DFT results

Task: estimate the r2SCAN+rVV10 result for AuSn₂In₂ [C222].
Answer: mean density of states in a window of roughly ±0.4 eV centred on EF 0.373 states/eV per atom

Q: What does DFT-r2SCAN give for Bi_Ru in rutile ruthenia (x_Bi = 25%)?
A: The unit-cell parameter a is 4.630 angstrom, the length of lattice vector c is 3.216 angstrom and the relative change in mean atomic volume is 10.21 %.

Q: What does HSE06@PBE give for a sheet of Mo2S3Se [P2/m] (1 layer) (remark: doubtful)?
A: The conduction band minimum below the vacuum level is 3.4 eV.

Q: What does DFT-PBEsol give for rhombohedral germanium(II) selenide?
A: The unit-cell parameter a is 3.916 angstrom and the length of lattice vector c is 9.816 angstrom.
Experiment gives GeSe (R3m) c = 10.01 Å (powder XRD).

Q: What does DFT-r2SCAN give for Bi₂SeSI₂ [Pmc2₁]?
A: The average electron effective mass is 0.37 m_0.

Task: estimate the PBE+D3(BJ) result for an atomically thin sheet of MoSTe [P6₃mc] (number of layers: 2).
Answer: cleaving energy 0.8 J/m^2

Q: What does PET-MAD-S 1.6+D3(BJ) (machine-learned potential) give for an atomically thin sheet of W₂MoS₆ [Cm] (number of layers: 2)?
A: The cleaving energy is 0.5 J/m^2.

Q: What does PET-MAD-S 1.6 (machine-learned potential) give for the (110) face of HfZr₂N₃ [I4/mmm] (t_film = 6.8 Å)?
A: The surface energy γ is 1.4 J/m^2.

Task: estimate the DFT-PBE result for the (112̄0) face of PdAu [R3̄m] (t_film = 10.1 Å).
Answer: E_vac − EF 5.0 eV

Q: What does DFT-r2SCAN give for Ru₂GeSi [P2₁]?
A: The heat of formation is -0.4 eV/atom.

Task: estimate the PET-OMat-S (machine-learned potential) result for CsLiBr₂ [P4/nmm].
Answer: single-crystal elastic constant C44 4.04 GPa and ν_VRH 0.333

Q: What does MACE-MPA-0 (machine-learned potential) give for As_P⁰ in TaNbAsP [Imm2] (36-atom supercell, referenced to the pure elements)?
A: The defect formation enthalpy ΔHf is 0.7 eV.

Q: What does GFN1-xTB (tight binding) give for Al₃GaPAs₂Sb [Cm]?
A: The longitudinal wave velocity of the polycrystalline aggregate is 4.826 km s⁻¹, the aggregate shear-wave velocity VS is 2.546 km s⁻¹ and the θD from elastic constants is 298.4 K.

Q: What does PET-OMat-S (machine-learned potential) give for V_Ni⁰ in RhNiAs [P4/nmm] (24-atom supercell, referenced to the pure elements)?
A: The defect formation enthalpy ΔHf is 0.4 eV.

Q: What does SevenNet-l3i5 (machine-learned potential) give for F_O in rutile-type rhodium(IV) oxide (1 out of 16)?
A: The substitution energy is -1.4 eV.

Task: estimate the DFT (LDA) result for an atomically thin sheet of β-gallium monosulfide (1L).
Answer: ionisation energy 6.2 eV
As measured, GaS (P63/mmc) has an ionisation energy of 6.5 eV.

Task: estimate the PET-MAD-S 1.6 (machine-learned potential) result for the (110) face of titanium(III) nitride (t_film = 7.4 Å).
Answer: surface energy γ 3.1 J/m^2

Task: estimate the DFT-PBEsol result for the (110) face of TiCoNiAl [P4mm] (t_film = 8.3 Å).
Answer: avg. NN distance rNN 2.423 angstrom, geometric slab thickness excluding atomic radii 6.407 angstrom and shortest interatomic distance d_min 2.297 angstrom

Task: estimate the DFT-PBEsol result for Hf₃NbN₄ [Pm3̄m].
Answer: heat of formation -1.8 eV/atom

Task: estimate the PET-MAD-S 1.6 (machine-learned potential) result for Ga_As⁰ (site 3 of 4) in GaAl₄As₄Sb [R3m] (40-atom supercell, referenced to the pure elements).
Answer: defect formation enthalpy ΔHf 2.8 eV

Q: What does DFT (LDA) give for V_Ga⁰ (next to 2 As and 2 P) in Ga₂PAs [C2] (simulation box of 36 atoms)?
A: The calculated largest energy gap near the Fermi level is 0.426 eV and the calculated energy gap between occupied and unoccupied states is 0.000 eV.
Experiment gives undoped GaP0.5As0.5 (alloy, F-43m) a band gap of 2.05 eV.

Task: estimate the DFT-HSE06 result for TiVO₄ [Pc].
Answer: max. atomic spin moment ms 0.774 μ_B

Task: estimate the PBEsol+D3 result for the (100) face of InGaAlN₃ [P2₁] (t_film = 9.8 Å) (remark: doubtful: it includes the strain energy of another functional's geometry).
Answer: surface energy γ 2.2 J/m^2

Q: What does DFT-PBEsol give for the (101̄0) face of cinnabar mercury(II) telluride (t_film = 13.0 Å)?
A: The avg. NN distance rNN is 2.715 angstrom, the geometric slab thickness excluding atomic radii is 13.02 angstrom and the shortest interatomic distance d_min is 2.670 angstrom.